Q: What does HSE06+D3 give for F2 Hg1 O3 S1 (P2₁/c, monoclinic)?
A: The theoretical direct band gap is 3.59 eV, the theoretical band gap with SOC is 3.41 eV, the D_calc is 5.66 g/cm³ and the ΔE vs. competing phases is 9 meV per atom.

Q: What does HSE06 give for Sr4YBi2AlO12 (R-3)?
A: The theoretical band gap with SOC is 3.17 eV.

Task: estimate the HSE06 result for brannerite-type ZnV₂O₆.
Answer: theoretical direct band gap 3.85 eV
As measured, it has a smallest direct gap of 2.6 eV (powder, diffuse reflectance).

Q: What does HSE06 give for Mo2 O36 Ru1 Sb1 Sc17 (P1, triclinic)?
A: The theoretical Eg is 2.44 eV.

Q: What does r²SCAN+rVV10 give for Cs2InO2 (Ibam)?
A: The volume per atom is 25.4 A^3/atom.

Q: What does r²SCAN+rVV10 give for Cs1 Rb1 Te4 Tl2 (I422, tetragonal)?
A: The ΔHf is -0.68 eV/atom.

Q: What does r²SCAN+D4 give for I1 P2 S1 Ti3 (P3m1, trigonal) (remark: the magnetic order is undecided)?
A: The net magnetic moment μ is 0.00 Bohr magnetons per atom.

Q: What does r²SCAN give for Ge3 Pu1 Y3 (R3c, rhombohedral)?
A: The D_calc is 6.92 g/cm³, the ΔE vs. competing phases is 27 meV per atom, the E_coh is 4.80 eV/atom and the D(EF) is 0.11 per eV per atom.

Task: estimate the r²SCAN+rVV10 result for the (010) surface of Bi1 Ni5 Se1 Ta1 (Cmmm, orthorhombic) (treated as non-magnetic).
Answer: work function Φ 3.96 eV

Task: estimate the HSE06 result for Bi1 O12 Sb3 Zn2 (Cmm2, orthorhombic).
Answer: ΔHf -1.30 eV/atom

Task: estimate the r²SCAN result for Mg3CdZn2As4 (P42mc).
Answer: G 26 GPa and E 68 GPa

Q: What does r²SCAN give for Li11Ti5O16 (P-1)?
A: The ΔHf is -2.75 eV/atom.